Formula & Symmetry & Case & measured & Method & Remark & Result \\
\hline
KRb4CuO2Se & P4/mmm & - & - & r2SCAN meta-GGA & doubtful & hole effective mass mh* harmonically averaged over directions 2.775 m₀ \\
RhNiP & F-43m & - & - & DFT (PBEsol) & - & compression modulus 230 GPa \\
Al2Si2SO5 & Cm & - & - & AM05 & doubtful & conduction-band effective mass 1.18 m₀ \\
Ta2MoWC3 & R3m & - & - & optB88-vdW & - & average DOS within approximately ±0.2 eV of the Fermi level 0.476 states/eV per atom \\
RuCuGa2 & P4/mmm & - & - & MS1 & - & average volume per atom 13.2 Å^3/atom \\
Ag3PS4 & Pmn21 & (100) plane strained biaxially by -1% & unstrained Ag3PS4 (Pmn21): optical gap = 2.43 eV (at room temperature, by diffuse reflectance) & r2SCAN+D4 & - & calculated smallest valence-to-conduction band gap at the same k-point 1.692 eV \\
K2TlAsCl6 & R3 & - & - & DFT (PBEsol) & - & ε(0) 22.6 \\
BaSnN2 & I-42d & - & - & PBEsol+D3(BJ)-ATM & - & C44 41.40 GPa; isotropic Poisson ratio (VRH) 0.341; isotropic aggregate VP 4.512 km/s; polycrystalline transverse sound velocity 2.217 km/s; Debye temperature derived from elastic moduli 284.9 K \\
Ba2Mg2SeS3 & Pmm2 & uniaxial [001] strain of +1% & - & DD-r2SCANH & - & calculated smallest valence-to-conduction band gap at the same k-point 3.765 eV \\
PtSBr2 & P21/m & (100) plane strained biaxially by +1% & - & HISS & - & calculated smallest valence-to-conduction band gap at the same k-point 2.577 eV \\
CoTe5 & P2/m & at 1 GPa & - & PET-OMat-S (machine-learned potential) & doubtful; without LO-TO splitting & highest phonon wavenumber at q = 0 (without LO–TO splitting) 223 cm^-1 \\
Ga4Al3P7 & R3m & - & - & r2SCAN meta-GGA & - & wavenumber of the lowest-lying optical phonon at the Brillouin zone centre (negative if imaginary) 50.03 cm^-1; isotropic average of the lattice thermal conductivity tensor at 300 K 51.68 W/m·K; basal-plane (⊥ c) lattice thermal conductivity at T = 300 K 61.50 W/m·K; κL along the c axis at 300 K 32.05 W/m·K; average lattice thermal conductivity of the isotopically pure crystal at 300 K 53.64 W/m·K \\
ZrTaSi2 & P21/m & - & - & r2SCAN meta-GGA & - & electron-phonon coupling strength λ 0.493; mean free path of electrons at 300 K 5.171 nm \\
MgY2F8 & C2/m & - & - & r2SCAN+D3(BJ) & - & average volume per atom 12.8 Å^3/atom \\
Nb2Pt & I4/mcm & at 6 gigapascals & Nb2Pt (P42/mnm) at ambient pressure: band gap = 0 eV (a metal, no gap) & r2SCAN+SOC & - & calculated band-gap energy 0.00 eV \\
Ba2SrMn2O8 & R-3m & -1.5% biaxial strain in the (0001) plane & - & DFT (PBEsol) & - & magnetic moment 0.31 μB/atom \\
Sr2CdH6 & Fm-3m & - & - & DFT-LDA & without LO-TO splitting & highest phonon wavenumber at q = 0 (without LO–TO splitting) 1266 cm^-1 \\
wurtzite ZnSe & - & +3% [1-100] uniaxial strain, lateral dimensions fixed & unstrained ZnSe (wurtzite, P63mc): band gap = 2.8 eV (0 K, direct) & HSEsol & - & calculated band-gap energy 2.15 eV \\
Ti3C2N & P-3m1 & fixed Zr3C2N cell & - & r2SCAN meta-GGA & - & nearest-neighbor distance averaged over all atoms 2.308 Å; mean bond length between the Ti site and its 6 nearest neighbours 2.338 Å \\
SnSi8C & R3m & - & - & PET-OMat-S (machine-learned potential) & - & compression modulus 81 GPa \\
Mn3Si & Pm-3m & - & - & SevenNet-0 (machine-learned potential) & - & wavenumber of the lowest-lying optical phonon at the Brillouin zone centre (negative if imaginary) -142.0 cm^-1 \\
InGa5PSb5 & Pmm2 & - & - & r2SCAN meta-GGA & - & formation energy per atom -0.23 eV/atom \\
Ga2PbBr6 & R3 & - & - & rVV10 & - & wavenumber of the lowest-lying optical phonon at the Brillouin zone centre (negative if imaginary) 31.81 cm^-1 \\
In2MnZnF6 & Fm-3m & - & - & r2SCAN+rVV10 & - & magnetic moment 0.50 μB/atom \\